1. Zn3STe2 (C222, #21): r2SCAN+rVV10 theoretical max. energy gap near E_F 0.814 eV, theoretical E_LUMO − E_HOMO 0.814 eV
2. ZrS2I2 (P-1, #2), 2D sheet, number of layers: 1: HSE06+D3 theoretical energy gap 2.4 eV
3. ScSb3Se4Te2, 2D sheet: r2SCAN (remark: doubtful) EA 4.8 eV
4. Ag8In2Sn (P-1, #2), V_In[0] defect, simulation box of 33 atoms: PBEsol near-Fermi-level density of states (DOS, window half-width ≈ 0.4 eV) 0.284 states/eV per atom
5. La5YC3Se3 (Cm): r2SCAN average electron effective mass 0.42 mₑ
6. antimony(III) sulfide (P21/m, #11): rVV10 theoretical lowest direct bandgap 0.871 eV; vs measured: Sb2S3 (Pnma): smallest direct gap 1.72 eV (single crystal, direct, optical absorption)
7. ordered Hf0.5Ti0.5S0.5Se1.5, Ga_Ti defect in a sheet, sublattice concentration 1/6: PET-OMat-S (machine-learned potential) substitution energy E_sub 2.6 eV
8. KICl2 (P63/mmc), (11-20) surface, 10.0 Å film: r2SCAN mean nearest-neighbor separation 2.700 Å, film thickness (nucleus to nucleus) 7.598 Å, shortest interatomic distance 2.568 Å
9. Cd2ZnTe3 (Cc, #9): Stillinger-Weber (force field) average volume per atom 32 Å3/atom
10. ordered B2CSe0.25S0.75 (C2, #5): PBEsol average volume per atom 9 Å3/atom
11. Hf4GaAsN2 (P-6m2): PBEsol cell length a 3.278 Å, lattice constant c 12.94 Å
12. Hf2TiSiC4 (P3m1, #156): MACE-MPA-0 (machine-learned potential) (remark: doubtful: it relaxed to a cell whose proportions differ from the given one's by over 8%) bulk elastic modulus 141 GPa
13. Mn2CoGa (F-43m), Ti substituting for Co, 12.5% Ti: PBEsol+DMFT largest persistent d-electron local moment in the paramagnet 3.289 μB, largest instantaneous d-electron local moment 3.511 μB
14. CoNi2Se4 (C2/m, #12), (010) facet, slab thickness = 9.0 Å: PBEsol surface energy 0.6 J/m²
15. LaCu2F6 (C2/m, #12), (110) facet, slab thickness = 7.4 Å: PBEsol surface energy 0.3 J/m²
16. In2Ga3PAs4 (Imm2): r2SCAN average electron effective mass 0.04 mₑ
17. stannite-type Cu2HgGeS4, As_Hg defect, sublattice concentration 1/4: PBEsol substitution energy E_sub 1.6 eV
18. Au2Cu8Si, (100) film, about 13 Å thick (on the ordered crystal's own axes): r2SCAN theoretical energy gap 0.0 eV
19. Ge2Te3 (P-31m), sheet, 4 layers: r2SCAN+rVV10 WF 5.1 eV
20. V3Mo5N8 (P2/m), neutral Mo vacancy (site 1 of 4), 32-atom cell: r2SCAN near-Fermi-level density of states (DOS, window half-width ≈ 0.4 eV) 0.405 states/eV per atom
21. InAl2NP2 (Imm2), (100) surface, 5.6 Å film: HSE12s theoretical lowest direct bandgap 1.728 eV
22. Al2PSb (R3m), (11-20) surface, 10.3 Å film: LDA ionization potential 5.2 eV
23. VMoRu (P4/nmm, #129), (100) facet, slab thickness = 7.5 Å: PBEsol theoretical energy gap 0.0 eV
24. PdCuIn4 (I422, #97), (100) facet, slab thickness = 6.6 Å: HSE06 theoretical energy gap 0.0 eV
25. FePt5 (P-62m, #189), (10-10) facet, slab thickness = 4.1 Å: r2SCAN surface energy 2.1 J/m²
26. ScHf2Zr3N6 (C2/m, #12), (010) facet, slab thickness = 9.6 Å: r2SCAN+SOC (remark: doubtful: it includes the strain energy of another functional's geometry) surface energy 3.0 J/m²
27. copper(II) metasilicate (Pmma, #51), P_Cu defect, sublattice concentration 1/6: rVV10 (remark: not the ground state) theoretical max. energy gap near E_F 1.698 eV, theoretical E_LUMO − E_HOMO 0.038 eV; vs measured: undoped CuSiO3 (dehydrated dioptase, R-3): band gap 3.52 eV (powder, 300 K, UV-VIS reflectance)
28. SiN2 (Pa-3, #205), Cl_N defect, sublattice concentration 1/16: RS-DDH theoretical max. energy gap near E_F 4.377 eV, theoretical E_LUMO − E_HOMO 4.377 eV
29. L21 TaCo2Al: PBEsol+DMFT largest persistent d-electron local moment in the paramagnet 0.485 μB, largest instantaneous d-electron local moment 1.449 μB, effective mass enhancement 1.861
30. V5Pt4Ni (P4/mmm, #123), (101) facet, slab thickness = 7.9 Å: HSE06 (remark: doubtful: it includes the strain energy of another functional's geometry) surface energy 2.7 J/m²
31. MgZn6Se5Te2 (R3m, #160), V_Se[0] defect (site 5 of 5), simulation box of 42 atoms: HSE06 theoretical max. energy gap near E_F 1.194 eV, theoretical E_LUMO − E_HOMO 1.194 eV
32. K6Pt3Ge2C16N18 (C2/m), middle pair: PET-OMAD-S (machine-learned potential) binding energy E_b of the defect pair (negative for attraction) -3.098 eV